* rhombohedral ordered MgS$_{0.8}$Se$_{0.2}$ (R3m): hybrid DFT (HSE06) calculated direct gap E$_g$,dir 3.728 eV, direction-averaged hole mass m$_h$ (harmonic mean) 0.704 m₀
* orthorhombic CdSnPAs (I2$_1$2$_1$2$_1$), +2% biaxial strain in (100), no Poisson relaxation: hybrid DFT (HSE06) calculated direct gap E$_g$,dir 0.527 eV, strain-induced change in total energy 8.123 meV per atom, direction-averaged in-plane stress σ$_{ip}$ (positive for tension) 2.462 GPa
* tetragonal ZnAl$_2$Te$_4$ (I$\bar{4}$): N12 calculated direct gap E$_g$,dir 1.770 eV
* orthorhombic ordered Cd$_{0.5}$Zn$_{0.5}$S$_{0.75}$Se$_{0.25}$ (Cmm2): r²SCAN0 calculated direct gap E$_g$,dir 3.190 eV
* 2H-WSe$_2$, +1.5% equibiaxial strain in (0001): evGW@r²SCAN calculated direct gap E$_g$,dir 1.881 eV [observed: unstrained WSe2 (P63/mmc): smallest direct gap = 1.62 eV (spectroscopic ellipsometry)]
* tetragonal AgZnSbO$_4$ (I$\bar{4}$): TPSS calculated direct gap E$_g$,dir 0.858 eV
* orthorhombic ZnV$_2$O$_6$ (Amm2): B3LYP calculated direct gap E$_g$,dir 3.669 eV [observed: ZnV2O6 (C2/m): smallest direct gap = 2.6 eV (powder, diffuse reflectance)]
* monoclinic ordered MgSe$_{0.75}$Te$_{0.25}$ (Cm), under uniaxial strain of +0.5% in the [010] direction: DFT (r2SCAN) calculated direct gap E$_g$,dir 2.704 eV